{"formula": "Sc2TiAlO", "sg": "P4/mmm", "xc": "WC", "DOS within ~0.2 eV of E_F [states/eV per atom]": 0.732}
{"formula": "PbIn₂", "sg": "C2/m", "xc": "LDA", "remark": "without LO-TO splitting", "ω_max(Γ) [cm-1]": 102}
{"formula": "AlGa₄Sb₂As₃", "sg": "R3m", "xc": "PET-OMat-S (machine-learned potential)", "remark": "without LO-TO splitting", "ω_max(Γ) [cm-1]": 350}
{"formula": "Cu₂TeI₃Br₃", "sg": "P1", "xc": "PBEsol+D3(BJ)", "remark": "doubtful: this method may have relaxed the cell to another structure than the given one", "m_h* (harmonic average over directions) [mₑ]": 0.604}
{"formula": "TaZr₃N₄", "sg": "Pmm2", "xc": "PBEsol", "enthalpy of formation [eV atom⁻¹]": -1.72}
{"formula": "CdAg₂GeSeTe₃", "sg": "Cm", "xc": "PBEsol", "atomic volume [Å³ per atom]": 29.7}
{"formula": "LiNaH₄O₂BrI", "sg": "Pm", "xc": "r2SCAN", "mass per unit volume [g/cm^3]": 2.861, "mean distance to the closest neighbouring atom [angstrom]": 1.528, "a-axis length [angstrom]": 5.461, "b [angstrom]": 4.342, "c [angstrom]": 6.676, "β angle of the conventional unit cell [deg]": 90.26}
{"formula": "Pd₂Ta", "sg": "Immm", "case": "+1.2% (001) biaxial strain", "experiment": "Pd2Ta (Immm): a = 2.896, b = 3.79, c = 8.397 Å (diffraction, on the paper's own axes)", "xc": "r2SCAN", "a-axis length [angstrom]": 2.908, "b [angstrom]": 3.887, "c [angstrom]": 8.358, "mass per unit volume [g/cm^3]": 13.84, "mean distance to the closest neighbouring atom [angstrom]": 2.777, "shortest Ta nearest-neighbour distance [angstrom]": 2.794}
{"formula": "GaLi₃", "sg": "Fm3̄m", "xc": "r2SCAN", "atomic volume [Å³ per atom]": 15.9}
{"formula": "MgSr₂BaTe₄", "sg": "P2/m", "xc": "MACE-MPA-0 (machine-learned potential)", "bulk elastic modulus [GPa]": 35}
{"formula": "In₄Ag₂Ni", "sg": "R3̄m", "xc": "SevenNet-0 (machine-learned potential)", "atomic volume [Å³ per atom]": 22.3}
{"formula": "β-AlNi", "experiment": "volume 11.96 Å³/atom (diffraction)", "xc": "PBEsol", "atomic volume [Å³ per atom]": 11.7}
{"formula": "GeSiC₂", "sg": "R3m", "case": "at the lattice parameters of TiSiC₂", "xc": "HSE06", "theoretical smallest direct gap [eV]": 3.639}
{"formula": "CrCuO₂", "sg": "Cmcm", "case": "at 1.5 gigapascals", "experiment": "CrCuO2 (R-3m) at ambient pressure: ordered moment 2.8 μB (single crystal, for Cr, 5 K, neutron diffraction)", "xc": "HSE06", "max. atomic spin moment m_s [Bohr magnetons]": 2.836}
{"formula": "Al₂InN₃", "sg": "Imm2", "case": "-0.5% (010) biaxial strain", "xc": "vdW-DF-cx", "total energy per atom referenced to zero strain [meV atom⁻¹]": 0.729, "⟨σ_∥⟩ (tension positive) [GPa]": -1.820}
{"formula": "InCrCu₂O₄", "sg": "C2/m", "xc": "mBEEF", "remark": "not the ground state", "max. atomic spin moment m_s [Bohr magnetons]": 2.948}
{"formula": "SnZrHfSe₆", "sg": "P312", "case": "-0.5% (0001) biaxial strain", "xc": "r²SCAN+D3(BJ)", "total energy per atom referenced to zero strain [meV atom⁻¹]": 0.531, "⟨σ_∥⟩ (tension positive) [GPa]": -0.666}
{"formula": "AuCuBa₂", "sg": "R3m", "xc": "MS1", "atomic volume [Å³ per atom]": 38.2}
{"formula": "HgCd₂SeTe₂", "sg": "P3m1", "xc": "PBEsol", "lowest zone-center optical phonon frequency (negative if imaginary) [cm-1]": 22.09, "orientation-averaged phonon thermal conductivity at 300 K [W/mK]": 1.889, "basal-plane (⊥ c) lattice thermal conductivity at T = 300 K [W/mK]": 1.980, "c-axis component of the lattice thermal conductivity tensor at 300 K [W/mK]": 1.707, "average lattice thermal conductivity of the isotopically pure crystal at 300 K [W/mK]": 1.900}
{"formula": "ZrTi2TaN4", "sg": "R3m", "xc": "PET-OMAD-S (machine-learned potential)", "bulk elastic modulus [GPa]": 264}
{"formula": "PdRb₂F₂Br₂", "sg": "Pmm2", "xc": "PBEsol", "theoretical bandgap [eV]": 1.22}
{"formula": "Sc2Y", "sg": "I4/mmm", "xc": "OFR2", "enthalpy of formation [eV atom⁻¹]": 0.07}
{"formula": "Al₄P₂AsSb", "sg": "R3m", "xc": "revM06", "theoretical smallest direct gap [eV]": 2.757}
{"formula": "AgNaF₂", "sg": "P2₁/m", "case": "under uniaxial strain of -1% in the [100] direction", "xc": "DD-RSH-CAM", "theoretical smallest direct gap [eV]": 6.093}